Compound  Space group  System  Method  Result  measured
Y2Sc2Te3Se2S2  P-1, no. 2  temperature: 600, bands: hse06, carriers: holes, doping: 19  strained cells' stresses (r2SCAN)  longitudinal modulus M passed to AMSET 84 GPa  -
Li4SiB2  P-6m2, no. 187  -  DFT-r2SCAN  formation energy -0.10 eV atom⁻¹  -
CaTaN2  R-3m  -  DFT-r2SCAN  resistivity ρ at 300 K 63.3 micro-ohm cm  -
Ga4Ge2As4H5BrCl4  P3m1  -  r2SCAN+rVV10  net magnetic moment μ 0.00 μB per atom  -
AlTaO4  I41md  temperature: 300  DFT-r2SCAN  lattice thermal conductivity along the c axis at room temperature (BTE, r2SCAN) 10.60 W/m-K  AlTaO4 (C2/m): thermal conductivity = 3.9 W/(m K) (polycrystal, 94.5% dense, 298 K, laser flash with DSC heat capacity)
LiAl3  R-3m  (0001) surface  DFT-r2SCAN  surface energy per unit area 0.81 J/m²  -
ZnHf2S4  Fd-3m  -  DFT-r2SCAN  polarization-dependent reflectance difference (633 nm) 0 points; mean interband contribution to Im ε between 800 and 2500 nm 10.2; spectrally averaged (700–1350 nm) volume-normalised absorption of a small nanosphere in water 30.0 μm² per μm³; spectrally averaged (400–700 nm) volume-normalised absorption of a small nanosphere in water 5.3 μm² per μm³  -
Pb2TeSe  I41/amd, no. 141  -  r2SCAN+rVV10  elastic shear modulus 26 GPa; elastic modulus 65 GPa  -
TaMoN  P4/nmm, no. 129  -  DFT-PBEsol  density 13.27 g/cc; signed distance to the hull of all other phases (positive above) 1 meV atom⁻¹; DOS(E_F) 0.24 per eV per atom  -
BF3  Pm-3m, no. 221  -  DFT-HSE06  computed band-gap energy 7.96 eV  -
SrSb2Te6Se4  C2221  gap: HSE06, wavelength: 589, thickness: 50  DFT-r2SCAN  computed Kane parameter E_p for the transition across the lowest direct bandgap 0.95 eV  -
SnSe2  P42/nmc, no. 137  -  r2SCAN+rVV10  elastic shear modulus 13 GPa; elastic modulus 34 GPa  -
Rb10Cu2Cd3Sn3Sb2  Cmcm, no. 63  -  DFT-HSE06  computed E_g^dir 0.55 eV; computed energy gap including spin-orbit interaction 0.55 eV  -
Cu2CdSiSe2S2  C2, no. 5  -  DFT-r2SCAN  formation energy -0.56 eV atom⁻¹  -
Ag2Zr(PO4)2  P-3, no. 147  -  r2SCAN+rVV10  formation energy -2.25 eV atom⁻¹  -
SrCa6Pd3O12  C2, no. 5  gap: own, wavelength: 193, period: 100, width: 30, height: 150  r2SCAN, with independent particles  film refractive index at 193 nm 1.45; 193 nm k value of the film 0.74  -